Calculated properties

Crystal	Symmetry	Case	Method	Remark	Result	experiment
hexagonal CoAl<sub>6</sub>Ge<sub>2</sub>	#174	-	PBEsol+DMFT	-	largest persistent d-electron local moment in the paramagnet 0.055 μ_B; highest instantaneous on-site magnetic moment of the d electrons 1.306 μ_B; ratio of the quasiparticle effective mass to the band mass 1.057	-
Ti6AlGa2N3	C2/m	-	r²SCAN+SOC	-	DOS near E<sub>F</sub> (about ±0.4 eV) 0.439 states/eV per atom	-
CrIrTe	Cmcm	at 4 GPa	optB86b-vdW	-	DOS near E<sub>F</sub> (about ±0.2 eV) 0.433 states/eV per atom	-
rhombohedral InGa<sub>3</sub>Al<sub>2</sub>N<sub>6</sub>	#146	-3% (11-20) biaxial strain	DFT-r2SCAN	-	ε<sub>zz</sub> (z normal to the (11-20) plane) 2.110 %	-
RuNb3C2N2	P3m1	-	MACE-MPA-0 (machine-learned potential)	-	ΔH<sub>f</sub> -0.32 eV/atom	-
orthorhombic PuCoC<sub>2</sub>	#38	+2.25% (001) biaxial strain	DFT-PBEsol	-	net magnetization 1.20 μB/atom	-
hexagonal TmCuGe	#186	ε_[11-20] = -1.2%, uniaxial	DFT-PBEsol	-	atomic volume 18.3 Å³ per atom	-
TiAu6Pb	C2/m	-	PET-OMAD-S (machine-learned potential)	-	ΔH<sub>f</sub> -0.15 eV/atom	-
tetragonal ordered Ga<sub>0.6</sub>Al<sub>0.4</sub>As	#119	-2% (001) biaxial strain	DFT-PBEsol	-	calculated E<sub>g</sub> (direct) 1.010 eV	Ga0.6Al0.4As (alloy, F-43m): band gap 1.92 eV (film, 296 K, band-edge photoluminescence peak energy, composition by AES)
tetragonal KGaSe<sub>2</sub>	#122	-	vdW-DF3-opt1	-	ΔH<sub>f</sub> -0.92 eV/atom	-
tetragonal Ti<sub>2</sub>RuNiBi<sub>2</sub>	#122	+0.8% (001) biaxial strain	DFT-HSE06	-	electron effective mass m* 0.75 m_0	-
AsTe	Fm-3m	-1% uniaxial strain along [001]	DFT-HSE06	-	calculated energy gap 0.00 eV	-
Ca2ZnNSb	P21/m	+1% biaxial strain in the (100) plane	DFT-HSE06	-	calculated energy gap 0.94 eV	-
monoclinic Mg<sub>4</sub>WTe<sub>3</sub>O<sub>16</sub>	#5	-2% (001) biaxial strain	DFT-r2SCAN	-	electron effective mass m* 0.61 m_0	-
orthorhombic Cu<sub>2</sub>Cd<sub>3</sub>Sn	#65	-	DFT-r2SCAN	-	DOS near E<sub>F</sub> (about ±0.2 eV) 0.322 states/eV per atom	-
Pd2CrTe4	C2/m	spins up-down-up-down	DFT (LDA)	-	net magnetization 0.00 μB/atom	-
hexagonal GaBN<sub>2</sub>	#187	-	BEEF-vdW	doubtful: it relaxed to a cell whose proportions differ from the given one's by over 8%	electron effective mass m* 1.05 m_0	-
tetragonal HgI	#139	-	DD-r²SCANH	-	calculated energy gap 2.66 eV	band gap 2.37 eV (at 300 K, by optical absorption, on a single crystal)
rhombohedral Pb<sub>3</sub>CdSnTe<sub>5</sub>	#160	-	PET-OMAD-S (machine-learned potential)	-	lowest ω<sub>opt</sub>(Γ) (< 0 if imaginary) 32.21 cm⁻¹	-
Fe6PtNi2	P-3m1	-	AM05	doubtful: it includes the strain energy of another functional's geometry	ΔH<sub>f</sub> 0.08 eV/atom	-
Y₂CoWO₆	R3̄, no. 148	-	r²SCAN-L	-	maximum atom-resolved spin moment 1.849 μ_B	-
hexagonal BaSrCo<sub>2</sub>O<sub>6</sub>	#187	-	DFT-r2SCAN	-	calculated energy gap 0.00 eV	-
tetragonal Rb<sub>2</sub>TeCl<sub>4</sub>Br<sub>2</sub>	#139	-	vdW-DF-cx	-	ΔH<sub>f</sub> -1.49 eV/atom	-
rhombohedral Bi<sub>2</sub>Se<sub>2</sub>Te	#160	+3% (0001) biaxial strain	GFN1-xTB (tight binding)	-	atomic volume 27.5 Å³ per atom	unstrained Bi2Se2Te (R-3m): volume 29.43 Å³/atom (diffraction)
orthorhombic CoVO<sub>4</sub>	#65	-1% (100) biaxial strain	PET-MAD-S 1.6 (machine-learned potential)	-	atomic volume 8.9 Å³ per atom	-
36H-SiC	P3m1	-2.25% biaxial strain in the (0001) plane	MEAM (force field)	-	energy relative to the unstrained structure 18.87 meV/atom; ⟨σ<sub>∥</sub>⟩ (tension positive) -13.08 GPa	-
hexagonal CdZr<sub>3</sub>C<sub>2</sub>	#194	-	DFT-r2SCAN	-	ΔH<sub>f</sub> -0.83 eV/atom	-
hexagonal SnSe	#186	-	TM	-	ΔH<sub>f</sub> -0.26 eV/atom	SnSe (Pnma): formation enthalpy -91 kJ/mol (298 K, thermochemical tables)
monoclinic Sc<sub>2</sub>Sb<sub>2</sub>Se<sub>3</sub>Te<sub>3</sub>	#6	pressure: 2 GPa	HSEsol	-	calculated E<sub>g</sub> (direct) 0.648 eV	-
trigonal HfTiVTe<sub>6</sub>	#156	-	vdW-DF-C09	-	DOS near E<sub>F</sub> (about ±0.2 eV) 0.559 states/eV per atom; spin polarisation near the Fermi level 43.45 %; maximum atom-resolved spin moment 1.476 μ_B	-
tetragonal AgInSe<sub>2</sub>	#84	ε_[100] = -1%, uniaxial	DFT-PBEsol	-	atomic volume 31.7 Å³ per atom	unstrained AgInSe2 (I-42d): volume 27.27 Å³/atom (diffraction)
orthorhombic Ba<sub>3</sub>SrNi<sub>4</sub>O<sub>8</sub>	#44	ε_[001] = +0.5%, uniaxial	rigid-ion Morse (force field)	doubtful: it relaxed to a cell whose proportions differ from the given one's by over 8%	atomic volume 16.8 Å³ per atom	-